Q: What does r²SCAN give for Hf1 Ir1 Si1 (space group #62)?
A: The total magnetic moment per atom is 0.0 μB/atom.

Q: What does r²SCAN give for B11 ZrAg?
A: The electrical resistivity at 300 K is 16 μΩ cm.

Q: What does r²SCAN give for PtCuBe5 (space group P-6m2)?
A: The total magnetic moment per atom is 0.0 μB/atom.

Task: estimate the r²SCAN result for O4 V1 Y1 (space group #141).
Answer: highest Γ-point phonon frequency without LO–TO splitting 914 cm⁻¹, phonon frequency ω of the strongest Raman-active mode with 120 < ω < 400 cm⁻¹ 382 cm⁻¹, Raman efficiency of the most intense line between 120 and 400 cm⁻¹ 251.2 10⁻⁹ per cm and steradian, total Raman dS/dΩ (non-LO modes, 120–400 cm⁻¹) 481.1 10⁻⁹ per cm and steradian and Raman area ratio A<sub>peak</sub>/A<sub>total</sub> (strongest peak within 120–400 cm⁻¹ over full spectrum) 24 %
Experiment gives it a highest zone-centre phonon of 892 cm⁻¹ (Raman scattering).